| Crystal | Symmetry | Case | Theory | Remark | Result | experiment |
|---|---|---|---|---|---|---|
| As5ScV3 | #189 | - | DFT-PBEsol | - | lattice parameter along the a axis 7.945 Å; c-axis length 3.745 Å; density ρ 4.643 g/cc; mean nearest-neighbour distance 2.379 Å; shortest Sc–neighbor distance in the first coordination shell 2.672 Å; distance from Sc to its farthest first-shell neighbor 2.672 Å | - |
| Mg4TeSe3 | P-43m | - | PBEsol+D3 | - | hole effective mass (harmonic mean over directions) 0.474 m_e; Voigt–Reuss–Hill shear modulus 14.28 GPa; Young's modulus E in the Hill approximation 39.05 GPa; C11 60.35 GPa; C12 43.39 GPa | - |
| NiO3Zr | #148 | - | DFT-PBEsol | - | total magnetic moment per atom 0.00 Bohr magnetons per atom | - |
| CdZnS2 | P3m1 | - | HSE06@PBE | - | theoretical direct band gap 2.267 eV | - |
| ordered PdSi0.25Ge0.75 | #11 | at 12 GPa | DFT-PBEsol | - | volume per atom 14.5 A^3/atom | - |
| Fe3Se3Tl | #176 | spins ferromagnetic | optB86b-vdW | - | theoretical band gap Eg 0.00 eV | - |
| AgSnAs | P42/mmc | - | PET-OMAD-S (machine-learned potential) | - | lowest Γ-point phonon frequency excluding acoustic modes (imaginary reported as negative) -50.39 1/cm | - |
| GeSi9 | I-4 | -2.4% biaxial strain in the (001) plane | DFT-PBEsol | - | energy relative to the unstrained structure 12.57 meV/atom; average in-plane stress (σxx + σyy)/2 (tensile > 0) -4.283 GPa | - |
| C5W4Zr | #187 | - | DFT-r2SCAN | - | electronic DOS in a window of about ±0.2 eV centered on the Fermi energy 0.314 states/eV per atom | - |
| Se2Te2VY | #187 | - | PBE+D3(BJ) | - | lattice parameter along the a axis 3.873 Å; c-axis length 11.72 Å; density ρ 6.030 g/cc; mean nearest-neighbour distance 2.779 Å | - |
| CGeSi2 | #156 | -0.8% biaxial strain in the (11-20) plane | GFN1-xTB (tight binding) | - | volume per atom 16.4 A^3/atom | - |
| ordered In0.5Ga0.5S | #160 | - | PBE+D3 | - | theoretical band gap Eg 0.83 eV | - |
| Ge2Ni3Zn3 | #25 | +2.25% shear strain between [001] and [010] | vdW-DF-C09 | - | electronic DOS in a window of about ±0.2 eV centered on the Fermi energy 0.402 states/eV per atom; energy relative to the unstrained structure 1.101 meV/atom; stress in shear 1.120 GPa | - |
| Ni | Fm-3m | - | optB88-vdW | - | volume per atom 10.8 A^3/atom | volume 10.94 Å³/atom (293 K, diffraction) |
| CN2NbZr2 | #8 | Cm order with 44% unlike pairs | MACE-MPA-0 (machine-learned potential) | - | volume per atom 12.9 A^3/atom | - |
| B2GaSn | #166 | at 7.5 GPa | r2SCAN+D3(BJ)-ATM | - | electronic DOS in a window of about ±0.2 eV centered on the Fermi energy 0.342 states/eV per atom; Fermi-surface average of vF 12.62 10⁵ m/s | - |
| ordered Ge0.5Si2.5N4 | #216 | - | DFT-PBEsol | - | volume per atom 8.5 A^3/atom | - |
| Ba2Al4AsP3 | P21 | -0.5% uniaxial strain along [100] | PET-OMat-S (machine-learned potential) | - | volume per atom 25.2 A^3/atom | - |
| Mg2O3Zn | #139 | +1.6% biaxial strain in the (001) plane | PBE0@PBE | - | theoretical band gap Eg 5.02 eV | - |
| PdMn | P4/mmm | - | DFT-r2SCAN | - | electronic DOS in a window of about ±0.4 eV centered on the Fermi energy 0.322 states/eV per atom; maximum phonon frequency at Γ (simulation cell) 212.6 1/cm; maximum atom-resolved spin moment 4.146 μ_B | PdMn (CuAuI type, P4/mmm): ordered moment 4.4 μB (for Mn, 298 K, neutron diffraction) |
| AlAs2TlZr | #115 | - | PET-OMat-S (machine-learned potential) | - | E_form -0.25 eV per atom | - |
| CN2NbW2 | #5 | - | PET-OMat-S (machine-learned potential) | - | volume per atom 10.7 A^3/atom | - |
| O6PbSr2Ti | #225 | - | MACE-MPA-0+D3(BJ) (machine-learned potential) | - | bulk modulus B 143 GPa | - |
| ordered MoS0.25Se1.75 | #156 | +2% biaxial strain in the (0001) plane, other dimensions held | GFN1-xTB (tight binding) | - | theoretical band gap Eg 0.37 eV | - |
| CdHg3SeTe3 | #25 | - | MACE-MPA-0 (machine-learned potential) | without LO-TO splitting | maximum zone-center phonon frequency (no LO-TO splitting) 141 1/cm | - |
| AlGa2N3 | #119 | - | DFT-r2SCAN | - | theoretical band gap Eg 3.08 eV | AlGa2N3 (alloy, P63mc): band gap 4.09 eV (film, photoluminescence peak) |
| AgBr2K | #123 | - | DFT-PBE | - | E_form -0.95 eV per atom | - |
| NiW | #123 | - | DFT (LDA) | - | electronic DOS in a window of about ±0.2 eV centered on the Fermi energy 0.882 states/eV per atom; Fermi-surface average of vF 4.399 10⁵ m/s; Voigt–Reuss–Hill shear modulus 114.8 GPa; Young's modulus E in the Hill approximation 305.9 GPa; C11 542.2 GPa; C12 151.5 GPa | - |
| ordered Ta0.5Nb0.5N | #174 | - | DFT-PBE | - | bulk modulus B 294 GPa | - |
| Cd3GaN | #221 | - | DFT-PBEsol | - | electronic DOS in a window of about ±0.2 eV centered on the Fermi energy 0.619 states/eV per atom | - |
| zinc-blende HgTe | - | - | DFT-PBEsol | - | volume per atom 34.7 A^3/atom | volume 34.01 Å³/atom (diffraction) |
| SSb4Se2Te3 | #8 | +4.5% biaxial strain in the (010) plane, other dimensions held | DFT-PBEsol | - | energy relative to the unstrained structure 17.71 meV/atom; average in-plane stress (σxx + σyy)/2 (tensile > 0) 1.873 GPa | - |